Simulation summary

Li3As (space group Fm-3m); PBE; lowest q = 0 optical phonon frequency ν_opt (minus sign if imaginary): 180.1 cm^-1; one-third of the trace of the high-frequency dielectric tensor: 8.674
Cd₄HgZnS₆ (space group No. 8), P = 2 GPa; LDA; hole eff. mass (directional harmonic avg.): 0.208 mₑ
L10 NiFe (space group No. 123), +3% axial strain along [001] at fixed cross-section; LDA; electronic density of states near the Fermi level (within about 0.2 eV): 0.737 states/eV per atom; average band velocity magnitude at EF: 3.973 10⁵ m/s; spin polarisation near the Fermi level: -14.15 %; largest on-site spin moment: 2.322 Bohr magnetons; energy difference ΔE with respect to the unstrained lattice: 9.328 meV atom⁻¹; uniaxial stress σ (positive in tension): 10.37 GPa; vs experimental value: unstrained NiFe (alloy, Fm-3m): ordered moment 2.6 μB (for Fe, neutron diffuse scattering)
ZrCu (space group P4/nmm); PBEsol; electronic density of states near the Fermi level (within about 0.2 eV): 0.587 states/eV per atom; average band velocity magnitude at EF: 4.963 10⁵ m/s
LaFe₂ (space group No. 227), NSP calculation; PBEsol; electronic density of states near the Fermi level (within about 0.2 eV): 2.542 states/eV per atom
ZnCr2Se4 (space group Fd-3m), -1.6% uniaxial strain along [111]; PBE; volume per atom: 21 Å^3/atom
In2Ge2O7 (space group Fd-3m), +1% biaxial strain in the (001) plane; r2SCAN; mass per unit volume: 6.874 g/cc; mean nearest-neighbour distance: 1.956 angstrom; min. In–1NN distance: 2.122 angstrom; maximum first-shell bond length around indium: 2.122 angstrom; (001) out-of-plane strain: -0.630 %
ordered In₀.₅Ga₀.₅P (space group No. 59); LDA; electronic density of states near the Fermi level (within about 0.2 eV): 0.479 states/eV per atom
rock-salt ZrO; PBE; electronic density of states near the Fermi level (within about 0.2 eV): 0.507 states/eV per atom
Sn₃S₄Se₂ (space group No. 12), C2/m ordered phase, 39% dissimilar pairs; PBE+D3(BJ); volume per atom: 24 Å^3/atom
ordered PbS₀.₅Se₀.₅ (space group No. 123); HSE03; computed band-gap energy: 0.5 eV; vs experimental value: PbS0.5Se0.5 (alloy, Fm-3m): band gap 0.33 eV (300 K)
Ge₂BiGaS₅ (space group No. 156); LDA; volume per atom: 20 Å^3/atom
BaMoP₂O₈ (space group No. 12); HSEsol; net magnetic moment μ: 0.2 μ_B/atom
Hf₂TiC₂O (space group No. 139); PBEsol; heat of formation: -1.5 eV per atom
Sr₃MgPtO₆ (space group No. 167), uniaxial strain ∥ [1-100]: -1.6%; LDA (remark: doubtful: the differences between the cells may be largely numerical noise or rounding); hole eff. mass (directional harmonic avg.): 1.675 mₑ
Ag3NbSe4 (space group P-43m); PBE+D3(BJ)-ATM; B0: 25 GPa